Computed values

Na₃Ca₃AlP₄ in P6₃mc, neutral P self-interstitial (Pᵢ), periodic cell with 44 atoms
functional: r2SCAN
net spin moment of the cell: 1 μB
largest spin moment on one atom: 0.258 μB

silicon carbide (SiC) in Cm, (010) surface, 4.4 Å thick film
functional: SevenNet-0 (machine-learned potential)
surface energy: 0.66 J/m2
lab value: SiC (hexagonal, P63mc): mean surface energy 3 J/m²

Ca₂CdSb₂ in Pnma, (001) surface, 8.7 Å thick film
functional: AM05
remark: doubtful: it includes the strain energy of another functional's geometry
surface energy: 0.58 J/m2

Mg3NiPd2Ga3 in P-62m
functional: HSE06
calculated band gap: 0.00 eV

Ta₂Te₂Se in Pm
functional: r2SCAN
volume: 26.5 Å³/atom

NbSe5 in Cmcm, sheet, 2 layers
functional: rVV10
remark: doubtful
work function: 4.52 eV

Nb₄Ru₅Co in C2/m, (110) surface, 11.9 Å thick film
functional: LDA
work function: 4.03 eV

Ca3Rh8In in R3m, Pt substituting for Rh (site 2 of 4), 1 in 32
functional: BEEF-vdW
remark: doubtful: it includes the strain energy of another functional's geometry
substitution energy: -0.88 eV

HfTiMoNi in P4mm, (110) surface, 11.2 Å thick film
functional: r2SCAN
mean distance to the nearest neighbour: 2.602 Å
distance between the film's outermost nuclei: 9.141 Å
shortest distance between two atoms: 2.528 Å

Li₂CaAg₂P₂ in R-3m, (10-11) surface, 10.9 Å thick film
functional: r2SCAN
electron affinity: 3.07 eV

CoPdCuSn in P3m1, (11-20) surface, 7.8 Å thick film
functional: PBEsol
net moment: 0.40 μB/atom

HgZnS2 in R3m, neutral Zn-on-Hg antisite, 28-atom cell, from the pure elements
functional: HSE06
defect formation energy: -1.57 eV

Ti₄Cu₂Al₃Pt in Amm2
functional: EAM (force field)
shear modulus (Hill average): 30.63 GPa
Young's modulus (Hill average): 82.16 GPa
highest zone-centre vibration of the computed cell: 295.3 cm⁻¹
energy of mixing from Ti2CuAl2 and Ti2CuPt2 in the I4mm structure: 24.05 meV/atom
Poisson's ratio (Hill average): 0.341
longitudinal speed of sound in a polycrystal: 4.524 km/s

Ni2AuInSb in P3m1, Sn substituting for Sb, 1 in 6
functional: HSE06
density of states within about 0.4 eV of the Fermi level: 0.336 states/eV per atom

iron(III) tantalate (FeTaO₄) in C2/m
functional: r2SCAN
density: 6.489 g/cm³
mean distance to the nearest neighbour: 1.908 Å
lattice constant a: 12.58 Å
lattice constant b: 3.849 Å
lattice constant c: 6.664 Å
β of the conventional cell: 107.4 °

ScIr₂Ga₄ in R-3m, (0001) surface, 6.9 Å thick film
functional: vdW-DF-cx
density of states within about 0.2 eV of the Fermi level: 0.603 states/eV per atom

CeIrGe₃ in I4mm, substitutional Al on the Ge site (AlGe) (4-fold site), sublattice concentration 1/15
functional: LDA
density of states within about 0.4 eV of the Fermi level: 2.151 states/eV per atom
spin polarisation near the Fermi level: 37.93 %
net spin moment of the cell: 2.467 μB
largest spin moment on one atom: 0.485 μB

Cd2SnSiP4 in I-4, (100) surface, 11.5 Å film
functional: HSE06
ionization energy: 5.36 eV

Cu2ZnSnO4 in C2/m, Al substituting for Zn, 1 in 4
functional: HSE06
calculated widest gap near the Fermi level: 1.443 eV
calculated gap between filled and empty levels: 0.000 eV

anatase titanium dioxide, substitutional Mg on the Ti site (MgTi), sublattice concentration 1/10
functional: r2SCAN
calculated widest gap near the Fermi level: 2.419 eV
calculated gap between filled and empty levels: 0.000 eV
lab value: undoped TiO2 (I41/amd): band gap 3.31 eV (powder, diffuse reflectance)

ZrTa₂C₃ in C2/c, (010) surface, 4.8 Å thick film
functional: PBEsol
calculated band gap: 0.00 eV

SrPd₂In in P6₃/mmc, neutral vacancy on the Sr sublattice (VSr), periodic cell with 32 atoms
functional: PBEsol
density of states within about 0.4 eV of the Fermi level: 0.438 states/eV per atom

Zr₃MnIn₆ in Pm
functional: r2SCAN
density of states within about 0.4 eV of the Fermi level: 0.469 states/eV per atom
spin polarisation near the Fermi level: -11.66 %
largest spin moment on one atom: 4.084 μB
energy of mixing from Mn2In3 and Zr2In3 in the P4/m structure: -0.620 meV/atom

gahnite (zinc aluminate), substitutional Pt on the Zn site (PtZn), sublattice concentration 1/4
functional: r2SCAN+rVV10
calculated gap between filled and empty levels: 0.446 eV